Computed values

Formula & Symmetry & Case & measured & Theory & Remark & Result \\
\hline
yttrium osmium nitride (Y$_4$Os$_2$N) & Fd$\bar{3}$m & - & - & r²SCAN & - & magnetic moment per atom 0.0 μ_B/atom \\
B1 Bi2 Hf2 & R$\bar{3}$m & - & - & r²SCAN & - & B$_0$ 41 GPa \\
N8 P4 Pb1 Sn1 & Pc & - & - & r2SCAN+rVV10 & - & formation energy per atom -0.5 eV atom⁻¹ \\
Sb8 Te1 (10$\bar{1}$) surface & C2/m & - & - & r2SCAN+rVV10 & - & surface energy γ 0.3 J m⁻² \\
lithium titanium phosphide (Li$_5$TiP$_3$) & Imm2 & (010) surface plane, slab: large & - & the study of adsorption in HSE06+D4 (starting from r2SCAN's structures) & - & ΔE$_{ads}$(CO) at the HSE06-D4 level -0.38 eV \\
K1 Li1 Ni6 O12 Sb2 & C2/m & - & - & r2SCAN+U & - & mean atomic volume 12 Å^3/atom \\
As1 Ca12 Ga11 N36 Si12 & P1 & - & - & r²SCAN & - & magnetic moment per atom 0.0 μ_B/atom \\
molybdenum arsenide (Mo$_3$As) & P4/nmm & - & - & r²SCAN & - & mean atomic volume 16 Å^3/atom \\
Ni9Cu3O & P-31m & - & - & r²SCAN & - & ρ 8.86 g cm⁻³; decomposition energy (negative if stable) 111 meV per atom; atomization energy per atom 4.41 eV atom⁻¹; total DOS at the Fermi energy 0.68 per eV per atom \\
WIr & Pnma & (210) surface & - & r²SCAN & - & surface energy γ 3.1 J m⁻² \\
potassium zinc sulfide (K$_2$Zn$_{13}$S$_{14}$) & P$\bar{4}$m2 & - & - & r²SCAN & - & mean atomic volume 20 Å^3/atom \\
lanthanum gold bismuth antimonide (La$_5$Au$_2$Bi$_3$Sb$_2$) & I4/mmm & (001) surface plane & - & RPBE & - & H adsorption energy (RPBE) 0.38 eV \\
Ba5 H30 K6 Li4 Mg5 & I$\bar{4}$ & - & - & r²SCAN & - & formation energy per atom -0.4 eV atom⁻¹ \\
ruthenium niobium oxide (Ru$_2$Nb$_3$O$_{10}$) & Pna2$_1$ & - & - & r²SCAN & the magnetic order is undecided & magnetic moment per atom 0.1 μ_B/atom \\
magnesium copper silicide (Mg$_6$Cu$_{16}$Si$_7$) & Fm$\bar{3}$m & - & volume 13.63 Å³/atom (diffraction) & r²SCAN & - & mean atomic volume 13 Å^3/atom \\
PbSe2O5 & P21/c & - & - & HSE & - & computed band gap 4.4 eV \\
lutetium bismuth oxide (LuBi$_3$O$_6$) & Cm & element: O, temperature: 1200, vacancies: 2 & - & PET-MAD corrected by r2SCAN+U, by classical dynamics & - & log₁₀ D*(O) (value or upper bound, 1200 K, 2% O vacancies, MD with a DFT-corrected MLIP) -5.09 cm²/s; log O-ion conductivity (or upper bound) at 1200 K with 2% O vacancies 0.35 log₁₀ of S/cm; O diffusion activation energy E$_a$ (2% of O sites vacant, MD with a DFT-corrected MLIP) 0.40 eV \\
intermetallic BaCaZn & P4/nmm & - & - & r²SCAN & the magnetic order is undecided & magnetic energy difference ΔE = E$_{other}$ − E$_{FM}$ (lowest-energy other order) 2 meV per magnetic atom \\
holmium copper zinc oxide (HoCuZn$_2$O$_4$) & P$\bar{3}$m1 & - & - & r²SCAN & - & ρ 6.62 g cm⁻³; decomposition energy (negative if stable) 38 meV per atom \\
Cd4S7 & R3 & - & - & r²SCAN & - & formation energy per atom -0.5 eV atom⁻¹ \\
N1 Sb1 Si1 & Pca2$_1$ & - & - & r²SCAN & - & B$_0$ 31 GPa \\
zinc sulfide (Zn$_{24}$S$_{23}$) & Cm & (010) surface plane & - & r²SCAN & - & IP 6.4 eV \\
intermetallic TaNbReIn & P4/nmm & - & - & r²SCAN & - & formation energy per atom -0.2 eV atom⁻¹ \\
Co2NiSi & F-43m & - & - & r²SCAN & - & formation energy per atom -0.2 eV atom⁻¹ \\